- tetragonal strontium carbide (#139), +3% [110] uniaxial strain: PET-OMAD-S (machine-learned potential) volume per atom 18.8 Å^3/atom; vs measured: unstrained SrC2 (I4/mmm): volume = 19.09 Å³/atom (diffraction)
- SrLi₂Si₂ (#139): PET-OMat-S (machine-learned potential) volume per atom 21.4 Å^3/atom
- PbCaZrHfO6 (F-43m): SevenNet-l3i5 (machine-learned potential) volume per atom 14.4 Å^3/atom
- Ge₂BiSb₃Te₈ (#8), at a pressure of 1 GPa: rev-vdW-DF2 volume per atom 31.2 Å^3/atom
- AgPd (P3m1), -2.4% biaxial strain in the (11-20) plane: EAM (force field) volume per atom 15.6 Å^3/atom
- ThRu₂Ge₂ (#139): PET-OMat-S (machine-learned potential) volume per atom 18.5 Å^3/atom
- yttrium niobate (#4): SevenNet-0 (machine-learned potential) volume per atom 12.5 Å^3/atom; vs measured: YNbO4 (C2/c): volume = 12.22 Å³/atom (diffraction)
- alpha-gallium phosphate (#152): PET-OMAD-S (machine-learned potential) volume per atom 13.0 Å^3/atom; vs measured: volume = 12.74 Å³/atom (293 K, diffraction)
- Ti₃Cr₂N₅ (#12), (010) plane strained biaxially by +0.8%: DFT-PBEsol volume per atom 9.1 Å^3/atom
- K₂TaNbO₆ (#160): MACE-MPA-0 (machine-learned potential) volume per atom 13.4 Å^3/atom
- CdZnSSe (#156): PBEsol+U volume per atom 23.3 Å^3/atom
- silver sulfide (#63): DFT-PBEsol volume per atom 19.4 Å^3/atom; vs measured: Ag2S (P21/c): volume = 18.90 Å³/atom (diffraction)